DFT results

With PBEsol, we obtain for Ba₂Mg₃In (R3̄m, #166) (constrained to the Ba₂Mg₃Al lattice) (remark: without LO-TO splitting) a highest-frequency Γ mode without LO–TO splitting of 239 cm⁻¹.

With r2SCAN+D3(BJ), we obtain for Sc₄Se₃STe₂ (C2, #5) (under biaxial strain of +2% in the (010) plane) (remark: doubtful) a mean clamped-ion dielectric constant of 9.174 and a polarization-averaged long-wavelength refractive index of 3.029.

With PBEsol, we obtain for NaScSeTe (R3m, #160) (remark: without LO-TO splitting) a highest-frequency Γ mode without LO–TO splitting of 264 cm⁻¹.

With PBEsol, we obtain for CsRbTe (F4̄3m, #216) a lowest Γ-point phonon frequency excluding acoustic modes (imaginary reported as negative) of 61.95 cm⁻¹, a mean clamped-ion dielectric constant of 3.589, a polarization-averaged long-wavelength refractive index of 1.895 and a Δn (n_e − n_o) of 0.000.

With PBEsol, we obtain for Ba₂ScNbO₆ (C2/m, #12) (constrained to the Sr₂ScNbO₆ lattice) a lowest Γ-point phonon frequency excluding acoustic modes (imaginary reported as negative) of 53.68 cm⁻¹, a mean clamped-ion dielectric constant of 5.267 and a polarization-averaged long-wavelength refractive index of 2.295.

With HSE06, we obtain for YAgSeTe (R3̄m, #166) a V/N of 27.3 Å^3/atom.

With LDA, we obtain for Y₂SnGe (Pm, #6) a calculated E_g of 0.00 eV.

With LDA, we obtain for KCoO2 (P4/nmm) (-1% biaxial strain in the (001) plane) (remark: not the ground state) a net magnetization of 1.00 μ_B/atom.

Calculations on NaSnBr3 (Cmc21) with rVV10 yield a CBM effective mass of 0.57 m0.

Calculations on LaPdAs (I41md) with r2SCAN yield a mass density of 7.787 g/cm³, an average distance from each atom to its closest neighbor of 2.736 Å, a cell parameter a of 4.224 Å, a lattice parameter c of 15.31 Å and an average of the 3 shortest interatomic distances from the Pd site of 2.496 Å.

Calculations on Cu2InGaTe4 (I-4) with evGW0@r2SCAN yield a calculated E_g of 1.58 eV. Measurements on Cu2InGaTe4 (alloy, I-42d) find a band gap of 1.27 eV (film, optical absorption).

Calculations on Pb₄ZnCuO₆ (C2/m, #12) with r2SCAN yield an average of the 7 shortest interatomic distances from the Pb site of 2.665 Å.

With r2SCAN, we obtain for TiMnNiAl (F4̄3m, #216) a lowest Γ-point phonon frequency excluding acoustic modes (imaginary reported as negative) of 259.9 cm⁻¹.

With HSE06, we obtain for NbVW (P3m1, #156) (remark: doubtful: it includes the strain energy of another functional's geometry) a formation energy per atom of 0.01 eV atom⁻¹.

Calculations on Au₃NbS₃Te (R3m, #160) with PBEsol (remark: doubtful) yield a static ε_r of 9.2.

Calculations on Ru₃As₂ (P3̄m1, #164) (constrained to the Ru₃P₂ lattice) with r2SCAN yield an average distance from each atom to its closest neighbor of 2.334 Å and an average of the 7 shortest interatomic distances from the As site of 2.401 Å.

Calculations on Co4FeNi3 (Im-3m) with PBEsol yield an electronic DOS in a window of about ±0.2 eV centered on the Fermi energy of 1.625 states/eV per atom, a spin polarisation of the electronic states near the Fermi level of -79.11 % and a largest atomic spin magnetic moment of 2.664 Bohr magnetons.

With HSE06, we obtain for CuCdGaS3 (Cm) (+3% biaxial strain in the (001) plane) a V/N of 21.5 Å^3/atom.

With PET-MAD-S 1.6 (machine-learned potential), we obtain for In₄GaP₄As (Imm2, #44) a lowest Γ-point phonon frequency excluding acoustic modes (imaginary reported as negative) of 49.32 cm⁻¹.

Calculations on TaRhCo (P6₃/mmc, #194) (under biaxial strain of -1.5% in the (0001) plane) with HSE06 yield a V/N of 13.2 Å^3/atom.

Calculations on In₂Ga₂SbAs₃ (P3m1, #156) with HSE06 yield a V/N of 27.2 Å^3/atom.

Calculations on K2SbO3F (I4mm) with DSH yield a calculated smallest valence-to-conduction band gap at the same k-point of 5.587 eV.

With PBEsol, we obtain for KNaLiVSe₄ (I4̄, #82) a V/N of 26.6 Å^3/atom.

With mTASK, we obtain for SnGe₃Si₆ (R3m, #160) a CBM effective mass of 0.28 m0.

With GW (G0W0@PBEsol), we obtain for AlNbO₄ (P2/c, #13) (under biaxial strain of -2% in the (100) plane) a calculated smallest valence-to-conduction band gap at the same k-point of 5.106 eV.

With vdW-DF3-opt2, we obtain for ScYInGa (P4mm) a V/N of 22.1 Å^3/atom.

With r2SCAN+D3(BJ)-ATM, we obtain for GaSbSSe₃ (P1, #1) a mean clamped-ion dielectric constant of 6.356 and a polarization-averaged long-wavelength refractive index of 2.521.

Calculations on Hf2ZrCo3Zn3In3 (Imm2) with HSE06 yield a calculated E_g of 0.16 eV.

With r2SCAN, we obtain for Hf₂TiN (Cmmm, #65) a formation energy per atom of -0.90 eV atom⁻¹.

Calculations on B₂Al₂PSb₂As (C2, #5) with PET-OMAD-S (machine-learned potential) (remark: without LO-TO splitting) yield a highest-frequency Γ mode without LO–TO splitting of 599 cm⁻¹.

Calculations on PbCd₄Te₅ (Imm2, #44) with PBEsol yield a mean clamped-ion dielectric constant of 8.930 and a polarization-averaged long-wavelength refractive index of 2.988.

With r2SCAN, we obtain for SrCuAs (P6₃/mmc, #194) a lowest Γ-point phonon frequency excluding acoustic modes (imaginary reported as negative) of 80.38 cm⁻¹.